DFT results

[r²SCAN] RuCu (space group P-6m2): near-Fermi-level density of states (DOS, window half-width ≈ 0.2 eV) = 1.180 states/eV per atom, mean Fermi speed = 3.723 10⁵ m/s, direction-averaged Drude plasma frequency = 7.355 eV, Drude plasma frequency for light polarized in the basal plane = 8.044 eV, c-axis Drude plasma frequency = 5.732 eV, (ρλ)_avg over directions = 4.735 10⁻¹⁶ Ω m²
[WC] strontium disilicide (space group #164): (ρλ)_avg over directions = 32.27 10⁻¹⁶ Ω m², ρλ figure of merit for basal-plane transport = 28.14 10⁻¹⁶ Ω m², ρλ along the c-axis = 45.70 10⁻¹⁶ Ω m², ν (Hill average) = 0.248, v_L (polycrystal) = 5.500 km s⁻¹, aggregate shear-wave velocity V_S = 3.184 km s⁻¹
[AM05] α-thallium: volume = 29.6 Å3/atom [experiment: volume 28.57 Å³/atom (297 K, diffraction)]
[WC] Al2 C1 N1 W4 (space group #164): near-Fermi-level density of states (DOS, window half-width ≈ 0.2 eV) = 0.751 states/eV per atom
[PET-OMat-S (machine-learned potential)] B2 ZrRu (space group #221), under an applied pressure of 8 GPa: volume = 16.8 Å3/atom [experiment: ZrRu (Pm-3m) at ambient pressure: volume 17.21 Å³/atom (diffraction)]
[PBEsol] ordered W₀.₂₅Mo₀.₇₅ (space group #123): unit cell dimension a = 3.135 Å, c lattice constant = 6.271 Å, density ρ = 12.71 g/cc, mean nearest-neighbour (NN) spacing = 2.714 Å
[GFN1-xTB (tight binding)] GeSi3 (space group P-4m2), +4.5% shear strain between [110] and [001] (remark: doubtful: the gap is so narrow that the bands may be crossed or inverted): theoretical smallest valence-to-conduction band gap at the same k-point = 0.308 eV
[PBEsol] ordered ZnS₀.₅Se₀.₅ (space group #115): density ρ = 4.829 g/cc, mean nearest-neighbour (NN) spacing = 2.361 Å, unit cell dimension a = 3.889 Å, c lattice constant = 5.498 Å, Zn-site bond length averaged over the 4 nearest neighbours = 2.382 Å
[HSE06@PBE] defect chalcopyrite zinc aluminum telluride: theoretical electronic band gap = 2.23 eV
[PBEsol] C2 Si1 Zr1 (space group #156): unit cell dimension a = 3.369 Å, c lattice constant = 5.348 Å, density ρ = 4.528 g/cc, mean nearest-neighbour (NN) spacing = 1.951 Å
[PET-OMat-S (machine-learned potential)] ditantalum silicide (space group #164): volume = 17.8 Å3/atom
[vdW-DF-C09] hcp rhenium (space group #194): ρλ along the c-axis = 4.422 10⁻¹⁶ Ω m²